Simulation summary

[DFT (PBEsol)] tetragonal neptunium gold germanide NpAu2Ge2 [No. 139] (remark: not the ground state): cell volume per atom = 19.2 Å³/atom
[DFT (r2SCAN)] MnAu6Ag2 [C2/m], +2.4% biaxial strain in the (100) plane: cell volume per atom = 17.6 Å³/atom
[optPBE-vdW] Mn2AlB2 MAB phase [No. 65], +1.2% isotropic strain within the (100) plane: cell volume per atom = 9.3 Å³/atom; vs measured: unstrained Mn2AlB2 (Cmmm): volume = 9.35 Å³/atom (diffraction)
[DFT (PBEsol)] orthorhombic intermetallic Ni3AuCu2In2 [No. 38]: cell volume per atom = 13.8 Å³/atom
[vdW-DF-cx] tetragonal strontium ruthenium sulfide Sr2RuS4 [No. 139]: cell volume per atom = 22.3 Å³/atom
[DFT (PBEsol)] rhombohedral Hf2Si5C7 [No. 160]: cell volume per atom = 11.8 Å³/atom
[PET-OMat-S (machine-learned potential)] cubic strontium titanium fluoride SrTiF6 [No. 225]: cell volume per atom = 20.2 Å³/atom
[MACE-MPA-0+D3(BJ) (machine-learned potential)] tetragonal Ba2OTe [No. 129], -1% isotropic strain within the (001) plane: cell volume per atom = 31.5 Å³/atom; vs measured: unstrained Ba2OTe (P4/nmm): volume = 31.49 Å³/atom (200 K, diffraction)
[rev-vdW-DF2] rhombohedral ruthenium telluride Ru3Te4 [No. 166]: cell volume per atom = 23.2 Å³/atom
[vdW-DF3-opt1] Mo2WSi3C6 [P3m1]: cell volume per atom = 11.5 Å³/atom
[MACE-MPA-0 (machine-learned potential)] MnFe3Co2Ni2 [Amm2], at 15 GPa: cell volume per atom = 10.5 Å³/atom
[vdW-DF-cx] ZrRhGa [P-6m2]: cell volume per atom = 16.5 Å³/atom